{"formula": "WO2", "sg": "Fm-3m", "xc": "GGA-PBEsol", "average volume per atom [Å3/atom]": 9.7, "lab value": "WO2 (P21/c): volume 11.09 Å³/atom (diffraction)"}
{"formula": "zinc-blende BeTe", "case": "+1.5% (111) biaxial strain", "xc": "PET-OMAD-S+D3(BJ) (machine-learned potential)", "average volume per atom [Å3/atom]": 21.8}
{"formula": "KCuO", "sg": "Cmcm", "xc": "HSE", "average volume per atom [Å3/atom]": 22.1, "lab value": "KCuO (I-4m2): volume 19.82 Å³/atom (diffraction)"}
{"formula": "InBiO₄", "sg": "Cmmm", "case": "+1.5% (001) biaxial strain", "xc": "r²SCAN+D3(BJ)", "average volume per atom [Å3/atom]": 13.5}